Crystal	Symmetry	System	Functional	Remark	Calculated energy gap [eV]	measured
Cs₄Au₄I₇Br₅	Cmm2	-	B3LYP	doubtful: the cells may differ in a second way, such as a distortion that only some of them made, so their differences needn't come from the stated change	1.11	-
YTaN₂O	Pmc2₁	(010) facet, 6.1 Å thick film	r2SCAN+D3(BJ)	-	1.91	bulk YTaN2O (alloy, Pnma): band gap 2.1 eV (diffuse reflectance)
BaAgHgGa₃	P6₃/mmc	-	HSE12s	-	0.00	-
ScMoO₂	R3̄m	(112̄0) facet, 10.6 Å thick film	hybrid DFT (HSE06)	-	0.00	-
Pt₈Ge	I4/mmm	-	hybrid DFT (HSE06)	-	0.00	-
TiMnCoGe	F4̄3m	-	HSEsol	-	1.18	-
niobium(IV) fluoride	I4/mmm	2D slab, 1L	rVV10	-	0.00	-
hafnium(IV) sulfide	R3̄m	2D slab, 4L	r2SCAN+rVV10	-	1.46	bulk HfS2 (P-3m1): band gap 1.96 eV
M-type terbium orthotantalate	-	(010) facet, 10.9 Å thick film	HSE12	doubtful	5.52	bulk TbTaO4 (C2/c): band gap 4.0 eV (optical transmittance)
Ag2In2Te3S	C2	-	DFT (r2SCAN)	-	0.57	-
Ag₆Al	R3̄	-	MVS	-	0.00	-
Rb4KI5	I4/mmm	(110) surface, 14.5 Å film	hybrid DFT (HSE06)	-	4.82	-
ZrCoNiZn	F4̄3m	(110) facet, 6.3 Å thick film	DFT-PBEsol	-	0.00	-
ZrSnSiGeO₈	I4̄m2	-	GW (G0W0 from r2SCAN)	-	5.29	-
lithium cadmium borate	P1̄	-	HISS+SOC	-	5.18	-
silicon monotelluride	Cmc2₁	2D slab, 1L	rVV10	-	0.20	bulk SiTe (amorphous): optical gap 1.24 eV (mobility edge to mobility edge transition, pump-probe reflectivity)